DFT results

Task: estimate the DFT (PBE) result for Ga₄Al₂P₃As₃ (space group P3m1).
Answer: theoretical energy band gap 0.8 eV

Q: What does DFT (PBEsol) give for ScInYGaN₄ (space group P2/m)?
A: The theoretical energy band gap is 0.2 eV.

Task: estimate the HSE06@PBE result for YNbO4 (space group P2/c) (+1.5% biaxial strain in the (010) plane).
Answer: theoretical energy band gap 5.3 eV
When YNbO4 (C2/c) is measured, the optical gap is 4.4 eV (at an unstated temperature, from Tauc plots of transmittance, on a single crystal).

Task: estimate the DFT (PBE) result for the aluminum phosphide AlP (space group F-43m) (keeping the AlAs lattice).
Answer: theoretical energy band gap 1.8 eV
When unstrained AlP (F-43m) is measured, the band gap is 2.52 eV.

Q: What does HSE06@PBE give for Cd₂SiO₄ (space group I4/mmm) (keeping the Mg₂SiO₄ lattice)?
A: The theoretical energy band gap is 3.6 eV.

Q: What does HSE06@PBE give for MgHg3Zn2S6 (space group P3m1) (-2.25% uniaxial strain along [0001], other dimensions held)?
A: The theoretical energy band gap is 1.3 eV.

Q: What does DFT (PBEsol) give for Janus SnSSe (space group P3m1)?
A: The theoretical energy band gap is 0.7 eV.
Experimentally, SnSSe (alloy, P-3m1) has a band gap of 1.59 eV (nanostructure, diffuse reflectance).

Task: estimate the hybrid DFT (HSE06) result for the scandium aluminum nitride ScAl₂N₃ (space group P-3m1).
Answer: theoretical energy band gap 3.2 eV

Q: What does HSE06@PBE give for the tin silicide SnSi₁₁ (space group C2)?
A: The theoretical energy band gap is 1.1 eV.

Task: estimate the PBE0 result for Hg₆S₅Te (space group P3m1) (remark: doubtful: the run may have ended in a false, metastable or unconverged electronic or spin state).
Answer: theoretical energy band gap 0.8 eV

Task: estimate the mBJ result for ZrGeSiO6 (space group P2) (on the lattice of TiGeSiO6).
Answer: theoretical energy band gap 6.9 eV

Task: estimate the PW91 result for a 2D form of niobium selenide NbSe₂ (in-plane uniaxial ε = +1%, ⊥ shortest lattice translation).
Answer: theoretical energy band gap 0.0 eV

Q: What does DFT (r2SCAN) give for Ti₂V₂GeSi (space group P4mm)?
A: The theoretical energy band gap is 0.0 eV.

Q: What does DFT (PBEsol) give for TiO2 (space group P42/nmc) (at 4 GPa)?
A: The theoretical energy band gap is 2.4 eV.
When TiO2 (anatase, I41/amd) at ambient pressure is measured, the band gap is 3.2 eV.

Q: What does HSEsol give for BaAlSiH (space group P3m1)?
A: The theoretical energy band gap is 1.1 eV.

Q: What does DFT (PBE) give for the tantalum niobium phosphide TaNbP₂ (space group Cm) ((010)-plane biaxial strain: +1.6%, cell clamped out of plane)?
A: The theoretical energy band gap is 0.0 eV.

Q: What does rev-vdW-DF2 give for the aluminum indium phosphide Al₃InP₄ (space group P-43m) (keeping the Al₃InAs₄ lattice)?
A: The theoretical energy band gap is 1.4 eV.

Q: What does DFT (r2SCAN) give for Al₂BP₃ (space group P3m1)?
A: The theoretical energy band gap is 1.2 eV.

Task: estimate the DFT (PBE) result for Ti4CrN5 (space group R-3m).
Answer: theoretical energy band gap 0.0 eV

Task: estimate the DFT (PBE) result for L12 Ni3Fe (space group Pm-3m) (+2% biaxial strain in the (001) plane).
Answer: theoretical energy band gap 0.0 eV

Task: estimate the rev-vdW-DF2 result for WMoS₂Te₂ (space group P-6m2).
Answer: theoretical energy band gap 0.0 eV

Q: What does rSCAN give for the titanium tantalum niobium nitride Ti₃Ta₂Nb₂N₇ (space group R3m) (at a pressure of 3 GPa)?
A: The theoretical energy band gap is 0.0 eV.

Task: estimate the DFT-LDA result for a 2D form of cadmium iodide CdI₂.
Answer: theoretical energy band gap 2.4 eV

Q: What does PBE+D3(BJ) give for BeBrCl (space group Ima2) (under uniaxial strain of -2% in the [001] direction)?
A: The theoretical energy band gap is 5.8 eV.